Computed values

formula  space group  case  functional  remark  result  measured
Hf₂ZrIr₆Pt₃  C2/m, no. 12  -0.75% biaxial strain in the (001) plane  HSEsol  -  N(E) within ~0.4 eV of EF 0.306 states/eV per atom; strain energy per atom 3.753 meV atom⁻¹; ⟨σ∥⟩ (tension positive) -5.487 GPa  -
LaZnGe  Imma, no. 74  -  optB88-vdW  -  N(E) within ~0.2 eV of EF 0.689 states/eV per atom  -
La₂AgIn₃  P3m1, no. 156  -  r²SCAN  -  calculated bandgap 0.00 eV  -
Pb₃HgS₂Se₂  R3m, no. 160  -  PBEsol  -  softest optical mode frequency at q = 0 (negative if unstable) 38.16 cm^-1  -
BeOsPb  I4mm, no. 107  -  PET-OMat-S (machine-learned potential)  without LO-TO splitting  highest phonon wavenumber at q = 0 (without LO–TO splitting) 449 cm^-1  -
Sc₃Zr  P4/mmm, no. 123  -  r2SCAN+rVV10  -  N(E) within ~0.2 eV of EF 1.475 states/eV per atom; average vF 2.305 10⁵ m/s  -
Li₃LuAs₂  C2/m, no. 12  -  PET-MAD-S 1.6+D3(BJ) (machine-learned potential)  -  ω_max(Γ) of the simulation cell 497.2 cm^-1  -
ordered Sr₀.₅Ca₀.₅ZnCl₄  I-4, no. 82  +5.4% shear strain between [001] and [110]  HSE06  -  calculated bandgap 5.94 eV  -
CsKLi₂ZrS₄  P2, no. 3  -  HSE06  -  softest optical mode frequency at q = 0 (negative if unstable) 17.59 cm^-1  -
Ca2AuCuP2  P-6m2  +0.5% biaxial strain in the (10-10) plane  LDA  -  N(E) within ~0.2 eV of EF 0.218 states/eV per atom  -
Y₅ScWO₁₂  P1, no. 1  -  PET-MAD-S 1.6 (machine-learned potential)  -  B0 149 GPa  -
HfWMo₂Te₈  C2, no. 5  -  SCAN+rVV10  -  N(E) within ~0.4 eV of EF 0.510 states/eV per atom  -
BiAg2GaS4  I-4  -  r2SCAN+D3(BJ)-ATM  -  reciprocal of the direction-averaged inverse hole effective mass 0.730 m₀  -
Tl₆AsPO₈  P3, no. 143  -  mTASK  -  conduction-band effective mass 0.75 m₀  -
In₂GaAs₂Sb  P-3m1, no. 164  +2.25% shear strain between [0001] and [1-100]  HISS+SOC  -  calculated bandgap 0.00 eV  -
ordered Ta₄Al₀.₅Ga₀.₅Ge  P422, no. 89  +1.2% biaxial strain in the (001) plane  PET-OMAD-S (machine-learned potential)  without LO-TO splitting  highest phonon wavenumber at q = 0 (without LO–TO splitting) 417 cm^-1  -
LuSF  P4/nmm, no. 129  -  r²SCAN  -  ω_max(Γ) of the simulation cell 390.1 cm^-1  -
Ca₂SnO₄ (calcium orthostannate)  Pbam, no. 55  -  BLYP  -  calculated minimum direct band gap 2.612 eV  band gap = 5.05 eV
Sn5PbAs6  Cm  -  HSE06+D3(BJ)  -  calculated bandgap 0.26 eV  -
NbRuPtPd  Pmmm  -  LDA  -  N(E) within ~0.2 eV of EF 0.700 states/eV per atom; average vF 3.489 10⁵ m/s  -
C54 TiSi2  Fddd  +0.8% biaxial strain in the (100) plane  HSEsol  -  calculated bandgap 0.00 eV  unstrained TiSi2 (Fddd): band gap = 0 eV (a metal, no gap)
YNiC2  Amm2  -  r²SCAN  -  a-axis length 3.613 Å; b-axis length 4.484 Å; unit cell dimension c 5.978 Å; ρ 5.885 g cm⁻³; mean distance to the closest neighbouring atom 1.824 Å  a = 3.572, b = 4.507, c = 6.032 Å (single crystal, 320 K, single-crystal X-ray diffraction, on the paper's own axes)
Zr4C3N  Cmmm  -  HSE06  -  calculated bandgap 0.00 eV  -
Ba₃Be₃As₂PH₃  R3, no. 146  -  SCAN+rVV10  -  reciprocal of the direction-averaged inverse hole effective mass 1.077 m₀; energy relative to the composition-weighted average of BaBePH and BaBeAsH in their P3m1 forms -0.226 meV atom⁻¹  -